Simulation summary

LaAuGa2 (space group R-3m), -1.5% biaxial strain in the (0001) plane; DFT (r2SCAN); volume 21.9 Å³ per atom
CsAgPtF6 (space group P312); DFT (PBEsol); volume 20.9 Å³ per atom
AlRbSi (space group P-6m2, #187); PET-OMAD-S (machine-learned potential); volume 29.7 Å³ per atom
O2Ti(B) (space group C2/m, #12), uniaxially strained by +1% along [010]; TM; volume 12.2 Å³ per atom; vs observed: unstrained TiO2 (P42/mnm): volume = 10.41 Å³/atom (diffraction)
B3 AlP, ε_biax = -0.8% in the (111) plane; DFT-LDA; volume 19.9 Å³ per atom
In2Sb2Yb (space group P-3m1, #164); MACE-MPA-0 (machine-learned potential); volume 31.6 Å³ per atom
AgLi5O8Sb2 (space group P-4, #81); DFT (PBEsol); volume 11.8 Å³ per atom
Y2AgSn (space group Amm2); SCAN; volume 26.1 Å³ per atom
AsIMgSr (space group R-3m, #166); rVV10; volume 32.3 Å³ per atom
AlAu2Y2 (space group Cmmm, #65); DFT (PBEsol); volume 21.9 Å³ per atom
AlInP2 (space group P3m1, #156), pressurized to 2 GPa; hybrid DFT (HSE06); volume 22.4 Å³ per atom
Y2ScGa6 (space group P6/mmm); DFT (PBEsol); volume 19.4 Å³ per atom
Cu2LiSb2 (space group I4/mmm, #139); DFT (PBEsol); volume 20.5 Å³ per atom
4H-CSi; DFT (r2SCAN); volume 10.3 Å³ per atom; vs observed: CSi (R3m): volume = 10.33 Å³/atom (diffraction)
KLiZnTe2 (space group I-4m2); DFT (PBEsol); volume 27.7 Å³ per atom
BaCaP2Zn (space group Cmc2_1, #36); DFT (PBEsol); volume 24.0 Å³ per atom
Ag2NiW (space group P4/mmm, #123); hybrid DFT (HSE06); volume 15.4 Å³ per atom
MgZn2CdS2Se2 (space group Pm); MS-B86bl; volume 23.9 Å³ per atom
CrSi2 (space group I4/mmm, #139); SevenNet-0 (machine-learned potential); volume 11.9 Å³ per atom; vs observed: CrSi2 (P6422): volume = 12.02 Å³/atom (diffraction)
CuNiTi (space group I4mm, #107); EAM (force field) (remark: doubtful: it relaxed to a cell whose proportions differ from the given one's by over 8%); volume 13.5 Å³ per atom
AgCu2In (space group Ama2); PET-MAD-S 1.6 (machine-learned potential); volume 15.4 Å³ per atom
C3Mo2Ti (space group I4/mmm, #139); DFT (r2SCAN); volume 10.3 Å³ per atom
CdGaNaO4Zn (space group I-4, #82); PBEsol+U; volume 13.3 Å³ per atom
TaVZr2 (space group R-3m, #166); SevenNet-l3i5 (machine-learned potential) (remark: not the ground state); volume 19.5 Å³ per atom
B1 OSr; rigid-ion Morse (force field); volume 17.0 Å³ per atom; vs observed: volume = 14.99 Å³/atom (diffraction)
Hf3VC2N2 (space group P4mm); MACE-MPA-0 (machine-learned potential); volume 11.5 Å³ per atom
Ru5Ni (space group P-6m2), +1.2% uniaxial strain along [1-100]; DFT (r2SCAN); volume 13.2 Å³ per atom
AlGaN2 (space group Pmmn, #59); DFT (PBEsol); volume 8.9 Å³ per atom
Cs3KI4 (space group Cmmm); DFT (PBEsol); volume 52.6 Å³ per atom
Cd4MgSe2Te3 (space group R3m, #160), pressurized to 4 GPa; PET-OMat-S (machine-learned potential); volume 30.6 Å³ per atom
AlMgNi2 (space group P4/mmm, #123), uniaxially strained by +0.75% along [110]; MACE-MPA-0 (machine-learned potential); volume 13.0 Å³ per atom
Cu2InPdSn8 (space group I4/mmm, #139); HSE12s; volume 24.5 Å³ per atom